DFT results

With r²SCAN+D3(BJ), we obtain for TiPt2S6 (R-3) (remark: doubtful) a hole effective mass mh* harmonically averaged over directions of 1.246 m_e. Calculations on Cs4SnO4 (C2/m) with GGA-PBEsol (remark: doubtful) yield a hole effective mass mh* harmonically averaged over directions of 2.559 m_e. Calculations on Li3SbO4 (I4/mmm) with vdW-DF2 yield a hole effective mass mh* harmonically averaged over directions of 1.488 m_e, a G_Hill of 64.20 GPa, an E_Hill of 150.2 GPa, an elastic tensor component C11 of 194.8 GPa and an elastic tensor component C12 of 60.48 GPa. Calculations on Y2ScInN4 (Pmmm) with EV93 yield a hole effective mass mh* harmonically averaged over directions of 0.379 m_e. Calculations on GeH3Cl (Cmc2_1) with revTPSS yield a hole effective mass mh* harmonically averaged over directions of 1.684 m_e. Calculations on GaScO3 (Cmcm) with r²SCAN yield a hole effective mass mh* harmonically averaged over directions of 1.293 m_e. Calculations on Si4AsN3O2 (Cc) (P1 order with 31% unlike pairs) with SCAN yield a hole effective mass mh* harmonically averaged over directions of 1.968 m_e. With r²SCAN+rVV10, we obtain for C12H12N2Te2 (P-1) (-1.5% uniaxial strain along [001]) a hole effective mass mh* harmonically averaged over directions of 1.241 m_e, an E_strain of 0.058 meV/atom and an axial stress under uniaxial loading (tensile positive) of -0.175 GPa. Experimentally, ZnTe (F-43m) has a shear modulus of 23.4 GPa and a Young's modulus of 61 GPa (literature aggregate value). Experimentally, ZnTe (phase not stated) has a hole mass of 0.6 m_e (directional geometric average mass). With optB88-vdW, we obtain for ZnTe (R3m) a hole effective mass mh* harmonically averaged over directions of 0.224 m_e, a G_Hill of 21.61 GPa, an E_Hill of 57.10 GPa, an elastic tensor component C11 of 83.35 GPa and an elastic tensor component C12 of 42.79 GPa. With r²SCAN, we obtain for rhombohedral LaGaO3 (R-3c) (remark: doubtful) a hole effective mass mh* harmonically averaged over directions of 1.323 m_e. Calculations on Na3ClI2 (Imm2) with LDA (remark: doubtful) yield a hole effective mass mh* harmonically averaged over directions of 1.662 m_e. Calculations on Mo3SSe5 (Cm) with r²SCAN+D3(BJ) yield a hole effective mass mh* harmonically averaged over directions of 0.869 m_e.